compound; space group; system; experiment; method; remark; result
Cd3SnSe2Te2; Pmmm; -; -; PBEsol; -; volume 25.6 A^3/atom
MgCdHgS3; P3m1; -; -; PBEsol; -; bulk modulus K 59 GPa
HfWTi2O8; Cmmm; under uniaxial strain of -2% in the [100] direction; -; r2SCAN; -; net magnetization 0.17 μ_B/atom
β-LiAl; Fd-3m; -; -; revPBE; -; "DOS near E_F (about ±0.2 eV) 0.182 states/eV per atom; average Fermi velocity 5.432 10⁵ m/s"
MgPbO2; P4/nmm; +1.6% strain along the [001] axis, no transverse cell relaxation; -; PBEsol; without LO-TO splitting; highest Γ-point phonon frequency 643 cm⁻¹
AuMn2VO4; Pmmm; -; -; r2SCAN; -; net magnetization 1.45 μ_B/atom
Cs2YTa2O8; P4/mmm; -; -; PBE; doubtful; DOS near E_F (about ±0.4 eV) 0.381 states/eV per atom
Co; Fm-3m; -; volume 11.13 Å³/atom (diffraction); CHGNet 0.3.0 (machine-learned potential); -; volume 10.8 A^3/atom
Hf3S4Se2; P-3m1; +1.5% equibiaxial strain in (0001); -; PBE+D3(BJ); -; out-of-plane strain normal to (0001) -0.615 %
Hg3P2; Pn-3m; -; -; r2SCAN; -; volume 25.2 A^3/atom
GeSi3O8; C2/m; +3% equibiaxial strain in (100); -; PBE; -; "largest Si–ligand distance in the first coordination shell 1.877 Å; out-of-plane strain normal to (100) -2.546 %"
TaNbC2; R-3m; -; -; PET-OMat-S (machine-learned potential); -; volume 11.3 A^3/atom
WVSe4; Cmmm; -; -; MACE-MPA-0 (machine-learned potential); without LO-TO splitting; highest Γ-point phonon frequency 230 cm⁻¹
RbFeTlF6; Imma; -; -; PBE+U; -; "unit-cell parameter a 7.709 Å; cell parameter along the b axis 7.908 Å; lattice constant c 10.57 Å"
B2 RuAl; -; in the unit cell of RuGa; -; r2SCAN; -; "mean nearest-neighbour (NN) spacing 2.598 Å; mean bond length between the Al site and its 8 nearest neighbours 2.598 Å"
CoCu; Cmmm; -; -; rev-vdW-DF2; -; "DOS near E_F (about ±0.2 eV) 1.052 states/eV per atom; average Fermi velocity 3.093 10⁵ m/s; spin polarization ratio near the Fermi energy -68.27 %; maximum local spin moment 1.622 μ_B"